Computed values

Na₃Li₅Si₂O₈ in C2/c / r2SCAN meta-GGA / cell volume per atom: 10.6 Å³ per atom
YGaS2 in R-3m / a calculation of effective masses (r2SCAN on HSE06's structure, without spin-orbit coupling) / minimum eigenvalue of the hole effective-mass tensor: 0.21 m_0 / m_h* along the heaviest direction: 0.38 m_0 / vertical energy spacing from the valence band edge to the next band below: 1.81 eV / smallest vertical gap to the next band up among states near the conduction band edge: 0.47 eV / minimum VB1–VB2 splitting over states near the VBM: 1.71 eV
NiGe in P4/nmm / r2SCAN meta-GGA / density: 8.41 g cm⁻³ / energy above the lowest-energy combination of other phases: 122 meV/atom / E_coh: 4.41 eV atom⁻¹ / D(E_F): 0.29 per eV per atom
PbBi₂OS₃ in P4/nmm / r2SCAN+rVV10 / E_f: -0.73 eV atom⁻¹
lithium metagallate in I4̄2d / r2SCAN meta-GGA / density: 4.20 g cm⁻³; vs observed: LiGaO2 (orthorhombic, class 2mm, Pna21): density 4.19 g/cm³
Li₅H₄F in R3m / r2SCAN, for one domain at 0 K / absolute c-axis piezoelectric strain coefficient d_33: 25.5 pC/N
CsGaSbBr₇ in Cm / G0W0 with spin-orbit coupling / calculated electronic band gap: 4.47 eV
tetragonal LaVO4 in I41/amd / r2SCAN meta-GGA / E_f: -3.29 eV atom⁻¹
cubic antiperovskite La₃AlN / r2SCAN meta-GGA / E_f: -0.88 eV atom⁻¹
PSCl in Cmce / r2SCAN+D4 / magnetic moment per atom: 0.00 μB per atom
Na₃Al(PO₄)₂ in R3 / GGA-PBEsol / E_f: -2.44 eV atom⁻¹
cadmium carbodiimide in R3̄m / r2SCAN+rVV10 / energy above the lowest-energy combination of other phases: -27 meV/atom
wurtzite LiF in P63mc / r2SCAN meta-GGA / magnetic moment per atom: 0.00 μB per atom
barium metaniobate in P3̄1m / rev-vdW-DF2 / density: 4.97 g cm⁻³; vs observed: BaNb2O6 (orthorhombic): density 5.44 g/cm³ (298 K)
Li₃Ba₂F₇ in P4̄2₁m / r2SCAN meta-GGA / calculated electronic band gap: 7.34 eV
Li₂ZrS₃ in Immm / HSE06 hybrid DFT / calculated electronic band gap: 1.79 eV
ZnTeO4 in P2/c / a calculation of effective masses (r2SCAN on HSE06's structure, without spin-orbit coupling) / ⟨m_h*⟩: 2.45 m_0 / electron DOS mass: 0.28 m_0 / effective electron mass m_n* in the direction of lowest mass: 0.25 m_0 / electron effective mass in the heaviest direction: 0.34 m_0 / vertical energy gap from the conduction band edge to the next band up: 3.24 eV / valence-band DOS effective mass: 2.83 m_0
LiBa2Bi3 in P21/m / r2SCAN+rVV10 / cell volume per atom: 37.1 Å³ per atom
MgCrO4 in Cmcm / the Bethe-Salpeter equation (on r2SCAN's bands) / total oscillator strength of the first bright excitonic transition: 0.31 per nm³ / singlet–triplet energy gap ΔE_ST: 499.8 meV / first bright exciton's oscillator strength in its most strongly absorbed polarisation: 0.9 per nm³ / lowest singlet exciton binding energy from the Bethe–Salpeter equation: 1.997 eV / E(first bright exciton) − E(S_1): 398 meV / energy of the first non-dark singlet exciton relative to the lowest singlet: 0.000 meV
LiYSeCl2 in Cmcm / r2SCAN meta-GGA / E_f: -2.14 eV atom⁻¹
ScZrBeAl₃ in R3̄m / isotropic Eliashberg theory in PBEsol / superconducting critical temperature T_c from the isotropic Eliashberg equations: 0.2 K
samarium(III) nitride in Fm3̄m / r2SCAN meta-GGA / cell volume per atom: 16.2 Å³ per atom; vs observed: volume 16.08 Å³/atom (diffraction)
Sr5Mg6Hg4P10 in C2/m / DD-r2SCANH with spin-orbit coupling / calculated electronic band gap: 1.62 eV
NiBeSi in Pnma, non-spin-polarized / r2SCAN meta-GGA / density: 5.24 g cm⁻³ / E_coh: 4.66 eV atom⁻¹ / D(E_F): 0.137 per eV per atom